Computed values

Al4 P3 Sb2 Sc1 (space group No. 1) by r²SCAN (remark: doubtful) => mean electron mass 0.57 m_e
wurtzite AlAs (space group P63mc) by SG4 => volume 23 Å³/atom; vs experiment: AlAs (F-43m): volume 22.67 Å³/atom (diffraction)
CaTiF6 (space group Fm-3m) by r²SCAN (remark: without LO-TO splitting) => top optical phonon 655 cm-1
Ca1 Pd1 Sn1 (space group No. 129), at the lattice parameters of CaNiSn by HSE06 => lowest optical phonon at the zone centre (negative if imaginary) 56.72 cm⁻¹
ZrV2CuN (space group P4/mmm) by r²SCAN => theoretical band gap 0.0 eV
ordered Hg$_{0.75}$Zn$_{0.25}$S$_{0.5}$Te$_{0.5}$ (space group No. 38) by r2SCAN+D3(BJ)-ATM => volume 28 Å³/atom
Au3 Ba2 Ga1 (space group No. 25) by HSE06 => lowest optical phonon at the zone centre (negative if imaginary) 47.64 cm⁻¹
Au1 La1 Pd1 Y1 (space group No. 216) by rVV10 => energy of formation -0.8 eV/atom